compound, space group, theory, remark, result, observed
CaLa3Mg2, P4/mmm, r2SCAN, -, avg. Bader charge (La) 0.31 e; avg. Bader charge (Mg) -0.79 e, -
Sc3Au3Sb4, I-43d, r2SCAN, -, C11 144 GPa; C12 63.3 GPa; C44 32.0 GPa, -
CdH10C8O12, P-1, r2SCAN + spin-orbit coupling, -, spin splitting of the valence band 0.00 meV; spin-splitting parameter α of the valence band 0.00 eV Å; spin splitting Δ_CB 0.00 meV; spin-splitting coefficient α for conduction electrons 0.00 eV Å, -
SrCo2SbN, Cmcm, r2SCAN, -, Fermi-level density of states g(E_F) in the presence of SOC 0.27 per eV per atom, -
SrCu3Al5, Cmcm, r2SCAN, -, electronic DOS at the Fermi energy 0.30 per eV per atom, -
Fe2VS3, P2_1/m, HSE06, -, calculated E_g 0.89 eV, -
Cs3YNp2Se6, C2/m, r2SCAN+rVV10, -, volume 33.3 Å3/atom, -
C28H24O4S4, P-1, r2SCAN+rVV10, -, avg. Bader charge (C) 0.07 e; avg. Bader charge (H) 0.10 e; avg. Bader charge (O) -1.18 e; avg. Bader charge (S) 0.13 e, -
RbPb2LaBr8, P2/m, r2SCAN+rVV10, -, hole effective mass at 3° from the c axis 1.2 m_0; hole effective mass at 3° from the normal to the bc plane 2.5 m_0; hole effective mass along b 6.5 m_0, -
Pm6IrO12, R-3, r2SCAN, 4f levels left out, distance to the convex hull 0.0 meV atom⁻¹; density 7.39 g/cm^3; net magnetisation without the 4f contribution 0.00 μB per formula unit; formation energy with SOC -3.111 eV atom⁻¹, -
C6H12N6O9Pb, P-1, r2SCAN+rVV10, -, volume 9.6 Å3/atom, "volume 9.94 Å³/atom (110 K, diffraction)"
CrPt9In2, P4/mmm, r2SCAN, -, number of 3d electrons per chromium atom in filled states 4.8; occupied Cr 3d band center relative to the Fermi level -2.21 eV; number of 5d electrons per platinum atom in filled states 9.0; occupied Pt 5d band center relative to the Fermi level -3.35 eV; number of 5s electrons per indium atom in filled states 1.2; occupied In 5s band center relative to the Fermi level -6.53 eV, -
C6H4Cu2N2S2, Ama2, r2SCAN+rVV10, -, distance to the convex hull 237 meV atom⁻¹; cohesive energy per atom 4.94 eV atom⁻¹; density 2.53 g/cm^3, -
Y6InSi2, Immm, r2SCAN, -, nearest-neighbour spacing d(Si–Si) 2.39 Å; nearest-neighbour Y–Si distance 2.87 Å; nearest-neighbour Y–In distance 3.17 Å, -
Zr4PdC2, Cmcm, r2SCAN, -, bulk elastic modulus 169 GPa, -
TlCu(SeO4)2, R-3, r2SCAN, -, volume magnetization μ_0M 0.13 T, -
PrAu2Si2, I4/mmm, r2SCAN, -, reflectance dip wavelength 550 nm; reflectance at the local minimum of the reflection spectrum 49 %, -
ZrPdCuAl, F-43m, r2SCAN, -, ω_p 3.85 eV; Fermi-surface rms average of v_F 4.94 ×10⁵ m/s; figure of merit ρ_0λ 17.1 ×10⁻¹⁶ Ω m², -
Ag5PTe2Se4, Amm2, r2SCAN+rVV10, -, ω_p 2.39 eV; Fermi-surface rms average of v_F 5.95 ×10⁵ m/s; figure of merit ρ_0λ 55.2 ×10⁻¹⁶ Ω m²; smallest intraband plasma frequency 0.82 eV; maximum plasma frequency 3.74 eV; ρλ product along the best axis 25.7 ×10⁻¹⁶ Ω m², -
RbPbBr2Cl, I4/mcm, r2SCAN+rVV10, -, electric field gradient (EFG) V_zz at rubidium nuclei -3.68 ×10²¹ V/m²; asymmetry parameter η of the Rb EFG tensor 0.00; absolute value of eQV_zz/h at the rubidium nucleus 11.9 MHz; highest Rb NQR frequency 5.93 MHz; electric field gradient (EFG) V_zz at lead nuclei 2.77 ×10²¹ V/m²; asymmetry parameter η of the Pb EFG tensor 0.00, -
Ti6FeAs2, P-62m, r2SCAN, "metallic, and in good metals electrons carry most of the heat", B/G 1.79; longitudinal acoustic velocity 6.49 km/s; transverse speed of sound 3.67 km/s; mean sound speed 4.09 km/s; Debye temperature T_D 488 K; κ_min 1.2 W m⁻¹ K⁻¹, -
EuMgPb2, P4/mmm, r2SCAN, -, bandgap calculated with spin–orbit coupling (SOC) 0.00 eV, -
LiMnAs, P4/nmm, r2SCAN, -, volume 18.1 Å3/atom, volume 18.72 Å³/atom (diffraction)
SnTaS2, P63/mmc, r2SCAN, -, reflectivity (450 nm) 36 %; reflectivity (550 nm) 41 %; reflectivity (633 nm) 49 %; reflectivity (650 nm) 52 %, -
BiMgF6, P-31c, r2SCAN, -, max. atomic-sphere spin moment m_s 0.14 μ_B; average spin splitting within 1 eV below the valence band maximum 0.001 eV; average spin splitting within 1 eV above the conduction band minimum 0.00 eV; energy change from the most favourable altermagnetic order to the most favourable competing order 0.7 meV per magnetic atom, -
Pd5GaAs, P4/mmm, r2SCAN, -, ΔE_f -0.50 eV atom⁻¹, -
Cs3TiS3, P21/c, r2SCAN+rVV10, -, nearest-neighbour Ti–S distance 2.31 Å; nearest-neighbour Cs–S distance 3.34 Å, -
C13SbN2H11Br2, Cm, r2SCAN+rVV10, -, hole effective mass along b 5.9 m_0; hole effective mass along a direction 8° from [101] 6.2 m_0; hole effective mass along a direction 11° from [10−1] 12 m_0, -
Sr3Ag3Au2, Cmcm, r2SCAN, -, unscreened Drude plasma energy 3.29 eV; smallest principal Drude plasma energy ħω_p 2.80 eV; lowest-energy plasmon 7.04 eV; plasmonic quality factor −ε_1/ε_2 at 633 nm 0.36; solar-weighted absorptance of an optically thick sample 38 %; T_lum (film thickness 10 nm) 36 %, -
In3Bi2, C2/c, r2SCAN+rVV10, -, imaginary part of the interband dielectric function at 3 eV 15; imaginary part of the interband dielectric function at 5 eV 4.0, -
KEuP4O12, P2_1/c, r2SCAN, -, total magnetic moment per atom 0.33 Bohr magnetons per atom, -
NaTcH2Cl8, C2/m, r2SCAN+rVV10, -, current spin polarization 100 %, -